Simulation summary

compound & space group & system & theory & remark & result & observed \\
\hline
C2CeCo & Cc, #9 & - & hybrid DFT (HSE06) & - & calculated band gap 0.00 eV & - \\
In3IrPdTi3 & P-6, #174 & Mo_{Ti} defect, substitution level 1/9 & HSE12 & - & density of states within about 0.4 eV of the Fermi level 0.398 states/eV per atom & - \\
CHfInSc2 & P4/mmm, #123 & neutral In_{Sc} defect, periodic cell with 30 atoms & DFT (r2SCAN) & - & density of states within about 0.4 eV of the Fermi level 0.392 states/eV per atom & - \\
AlAsInP & Cm, #8 & neutral v_{Al} defect (next to 1 As and 3 P), periodic cell with 36 atoms & DFT (r2SCAN) & - & mean outward shift of the defect site's first shell of neighbours -0.005 Å; largest shift of a host atom 0.239 Å & - \\
Ba3S7Ti2 & I4/mmm, #139 & neutral v_{Ba} defect (12-fold site), periodic cell with 24 atoms & hybrid DFT (HSE06) & - & calculated widest gap near the Fermi level 0.330 eV; calculated gap between filled and empty levels 0.000 eV & - \\
Al3As2InSb2(11-20) slab & P3m1, #156 & 8.5 Å thick layer & hybrid DFT (HSE06) & - & calculated smallest direct gap 1.776 eV & - \\
Al2BaZn & R-3m, #166 & - & PBEsol+D3(BJ) & - & calculated band gap 0.00 eV & - \\
C3Nb2Ta4 & P3m1, #156 & neutral B_{i} defect, supercell size: 36 atoms, reference: pure elements & revTPSS & doubtful: it includes the strain energy of another functional's geometry & formation energy -0.40 eV & - \\
AuSnBi & P3m1 & (11-20) surface, 10.5 Å film & DFT-PBEsol & - & work function 4.17 eV & - \\
Ba2O10Ru3 & P-1, #2 & neutral H_{i} defect, supercell size: 30 atoms, reference: pure elements & SevenNet-l3i5 (machine-learned potential) & - & formation energy -1.78 eV & - \\
RuV3Zr2 & P6_3/mmc, #194 & Ti_{Zr} defect, substitution level 1/12 & DFT (r2SCAN) & - & density of states within about 0.4 eV of the Fermi level 0.953 states/eV per atom & - \\
SeTa2 & P4/nmm, #129 & W_{Ta} defect (14-fold site), substitution level 1/16 & DFT (r2SCAN) & - & density of states within about 0.4 eV of the Fermi level 0.565 states/eV per atom & - \\
AlAuNiZr(10-10) slab & P-3m1, #164 & 11.0 Å thick layer & WC & - & calculated band gap 0.00 eV & - \\
MgCr5Te8 & F-43m & - & optB88-vdW & - & density of states within about 0.4 eV of the Fermi level 0.290 states/eV per atom; spin polarisation near the Fermi level 89.85 %; largest spin moment on one atom 4.024 μB & - \\
ordered Mg0.25Zn0.75Te & - & slab cut parallel to the (11-20) plane, around 11 angstroms thick, outermost tellurium swapped out for selenium & DFT-PBEsol & - & calculated smallest direct gap 1.979 eV & - \\
L12 Ni3Ge & Pm-3m & (111) surface, 10.2 Å film & DFT (LDA) & doubtful: it includes the strain energy of another functional's geometry & surface energy 2.14 J/m2 & - \\
NiCuZnAl & P4mm & (110) surface, 6.1 Å film & HISS & doubtful & density of states within about 0.2 eV of the Fermi level 0.263 states/eV per atom & - \\
AlLiO4Zn2 & I-42m, #121 & Pb_{Al} defect, substitution level 1/5 & rev-vdW-DF2 & - & net spin moment of the cell 0.925 μB; largest spin moment on one atom 0.135 μB & - \\
Se4Zr3 & - & slab cut parallel to the (001) plane, around 12 angstroms thick, outermost selenium swapped out for sulfur & DFT-PBEsol & - & mean distance to the nearest neighbour 2.545 Å; height between the outermost atoms 10.66 Å; distance from a replaced site to the nearest atom of the rest of the film 2.386 Å & - \\
O4SnSr2 & P4_2/ncm, #138 & Pd_{Sn} defect, substitution level 1/4 & MS0 & - & calculated widest gap near the Fermi level 1.672 eV; calculated gap between filled and empty levels 1.672 eV & undoped O4SnSr2 (Cmce): optical gap 4.6 eV (roughly, at an unstated temperature, by optical absorption) \\
TaMn2S6 & C2/m & sheet, 2 layers & DFT (LDA) & - & work function 5.76 eV & - \\
As2In4PSb(100) slab & I-42m, #121 & 6.1 Å thick layer & r2SCAN+D3(BJ) & - & surface energy 0.85 J/m2 & - \\
layered LiMoO2 & R-3m & (10-10) surface, 4.0 Å film & hybrid DFT (HSE06) & - & work function 3.84 eV & - \\
C2Ge2Nb3Ti(11-20) slab & P3m1, #156 & 4.7 Å thick layer & r2SCAN+SOC & doubtful: it includes the strain energy of another functional's geometry & surface energy 2.27 J/m2 & - \\